Computed values

When HfNbCAl (P6_3mc) is calculated with MACE-MPA-0 (machine-learned potential), the B0 is 154 GPa. When Sr3S2Te (P-3m1) is calculated with PBEsol (remark: without LO-TO splitting), the top zone-centre optical mode is 243 cm^-1. When MgCd3S4 (magnesium cadmium sulfide) (P-43m) is calculated with HSE06, the theoretical Eg is 2.64 eV. We ran PBEsol+DMFT on CsCl-type rhodium aluminide (ε_biax = -3% in the (110) plane) and found that its theoretical Eg is 0.00 eV. When Cs3TaS4 (I-43m) is calculated with PET-OMat-S (machine-learned potential) (remark: without LO-TO splitting), the top zone-centre optical mode is 413 cm^-1. When InGa5Sb6 (indium gallium antimonide) (P31m) is calculated with r²SCAN, the lowest q = 0 optical phonon frequency ν_opt (minus sign if imaginary) is 39.50 cm^-1, the average lattice thermal conductivity at 300 K is 17.48 W m⁻¹ K⁻¹, the lattice thermal conductivity perpendicular to the c axis at 300 K is 17.33 W m⁻¹ K⁻¹, the κph ∥ c at 300 K is 17.77 W m⁻¹ K⁻¹ and the Tr(κL)/3 at 300 K with zero isotopic mass variance is 17.70 W m⁻¹ K⁻¹. We ran r²SCAN on CdMoF6 (cadmium molybdenum fluoride) (R-3) (with the lattice vectors of ZnMoF6) (remark: without LO-TO splitting) and found that its top zone-centre optical mode is 636 cm^-1. We ran r²SCAN on Sc4C3 (scandium carbide) (I-43d) and found that its length of lattice vector a is 7.203 Å, its crystallographic density Dx is 3.837 g/cm3, its mean nearest-neighbor separation is 2.251 Å and its C–neighbour distance averaged over the 4 closest atoms is 2.251 Å. Experiment gives it a = 7.207 Å. When TiNa2TeO6 (R3) (ε_biax = -1.6% in the (0001) plane) is calculated with PBEsol, the lowest q = 0 optical phonon frequency ν_opt (minus sign if imaginary) is 156.9 cm^-1. When PtPd intermetallic (I4_1/amd) is calculated with rev-vdW-DF2, the E_f is -0.02 eV per atom. When Pt5Au intermetallic (P4/mmm) is calculated with EAM (force field), the mean atomic volume is 15.4 Å3/atom. We ran PBEsol on Sc4As3Se (Cmmm) and found that its electrical resistivity at 300 K is 16.2 uOhm cm. We ran r²SCAN on La2SeO5 (Aem2) (at 4 GPa) and found that its length of lattice vector a is 10.99 Å, its unit-cell parameter b is 16.36 Å, its length of lattice vector c is 5.643 Å, its crystallographic density Dx is 5.720 g/cm3, its mean nearest-neighbor separation is 1.972 Å and its distance from oxygen to the closest atom in its first coordination shell is 1.684 Å. When SbGaO3 (Pcca) is calculated with HSEsol+SOC, the mean atomic volume is 13.0 Å3/atom. When MoFe4 intermetallic (Fmmm) is calculated with r²SCAN (remark: doubtful), the N(E) within ~0.4 eV of EF is 0.728 states/eV per atom, the spin polarization around the Fermi energy is -8.79 % and the highest spin moment of any atom is 2.760 μB. We ran PBEsol on KSeO2F (potassium fluoroselenite) (P2_1/m) (uniaxial strain ∥ [100]: -0.8%) and found that its E_strain is 0.149 meV atom⁻¹ and its uniaxial stress σ (positive in tension) is -0.327 GPa. We ran SevenNet-l3i5 (machine-learned potential) on Mg3HgTe4 (magnesium mercury telluride) (Pm) and found that its B0 is 31 GPa. When Ga2Se3 (digallium triselenide) (I4_1md) (+2.4% (001) biaxial strain, out-of-plane dimension fixed) is calculated with r2SCAN+D3(BJ)-ATM, the average ε∞ is 5.330, the static refractive index n(0) averaged over directions is 2.309 and the Δn (ne − no) is -0.088. As measured, unstrained Ga2Se3 (F-43m) has a refractive index of 2.7 (Wemple-DiDomenico fit to the index from reflectance below the gap). As measured, unstrained Ga2Se3 (phase not stated) has an electronic permittivity of 8.9. We ran PET-MAD-S 1.6 (machine-learned potential) on Zr3CuAl3Ge2 (zirconium copper aluminum germanide) (P-62m) (remark: without LO-TO splitting) and found that its top zone-centre optical mode is 322 cm^-1. When GeSi6C (P3m1) is calculated with HSE06, the mean atomic volume is 17.9 Å3/atom. When ZrTiNb2N4 (Pmm2) is calculated with r²SCAN, the N(E) within ~0.2 eV of EF is 0.348 states/eV per atom. We ran HSE06 on LuTiSi (P4/nmm) and found that its E_f is -0.73 eV per atom. When CaHgO2 (calcium mercury oxide) (R-3m) (uniaxial strain ∥ [11-20]: +1.5%) is calculated with PBEsol, the E_strain is 0.836 meV atom⁻¹ and the uniaxial stress σ (positive in tension) is 1.094 GPa. When VNi2Zn (P4/mmm) (on the lattice of VRu2Zn) is calculated with PBEsol, the N(E) within ~0.2 eV of EF is 1.230 states/eV per atom, the mean carrier speed at the Fermi energy is 2.190 10⁵ m/s, the spin polarization around the Fermi energy is 13.44 %, the highest spin moment of any atom is 0.698 μB, the Drude ħω_p (rms average over x, y and z) is 4.218 eV and the ωp (basal plane) is 4.117 eV.